{"formula": "Ni", "sg": "Fm-3m", "xc": "revPBE", "volume [Å³ per atom]": 11.1, "expt.": "volume = 10.94 Å³/atom (diffraction)"}
{"formula": "AuCu3-type ScIn3", "sg": "#221", "xc": "DFT (r2SCAN)", "volume [Å³ per atom]": 22.7, "expt.": "volume = 22.18 Å³/atom (diffraction)"}
{"formula": "BeCdNCl", "sg": "P3m1", "case": "at 20 GPa", "xc": "DFT (LDA)", "volume [Å³ per atom]": 13.2}
{"formula": "Pb2SnTiO6", "sg": "P4/mmm", "case": "at 6 GPa", "xc": "PET-MAD-S 1.6+D3(BJ) (machine-learned potential)", "volume [Å³ per atom]": 12.4}
{"formula": "half-Heusler LiMgP", "sg": "#216", "case": "-0.5% axial strain in the [110] direction", "xc": "DFT (r2SCAN)", "volume [Å³ per atom]": 17.8}
{"formula": "PtSSe", "sg": "#12", "case": "biaxial ε∥ = +1.5%, (010) plane", "xc": "optB88-vdW", "volume [Å³ per atom]": 21.1}
{"formula": "Pb2FeN2", "sg": "#139", "xc": "DFT (PBEsol)", "volume [Å³ per atom]": 16.8}
{"formula": "tetragonal Ruddlesden-Popper Sr3Hf2O7", "sg": "I4/mmm", "case": "at 10 GPa", "xc": "PET-MAD-S 1.6 (machine-learned potential)", "volume [Å³ per atom]": 13.8}
{"formula": "GaAl", "sg": "R-3m", "case": "+3% biaxial strain in the (10-10) plane", "xc": "MACE-MPA-0 (machine-learned potential)", "volume [Å³ per atom]": 17.7}
{"formula": "PtPdSi2", "sg": "Cc", "xc": "PET-MAD-S 1.6 (machine-learned potential)", "volume [Å³ per atom]": 14.9}
{"formula": "GeS2", "sg": "Pa-3", "xc": "PET-MAD-S 1.6 (machine-learned potential)", "volume [Å³ per atom]": 18.0, "expt.": "GeS2 (I-42d): volume = 22.88 Å³/atom (diffraction)"}
{"formula": "ZrWN2", "sg": "P4/mmm", "case": "at 4.5 GPa", "xc": "DFT (PBE)", "volume [Å³ per atom]": 11.0}
{"formula": "Sr2HfSnO6", "sg": "P4/mbm", "xc": "DFT (PBE)", "volume [Å³ per atom]": 13.8}
{"formula": "Ti2TaWAl8", "sg": "#44", "xc": "DFT (PBEsol)", "volume [Å³ per atom]": 15.4}
{"formula": "Ti5Te4", "sg": "#87", "xc": "DFT (PBE)", "volume [Å³ per atom]": 21.6, "expt.": "volume = 21.65 Å³/atom (diffraction)"}
{"formula": "Cr2CN", "sg": "#187", "case": "-4.5% axial strain in the [0001] direction", "xc": "SevenNet-l3i5 (machine-learned potential)", "volume [Å³ per atom]": 8.4}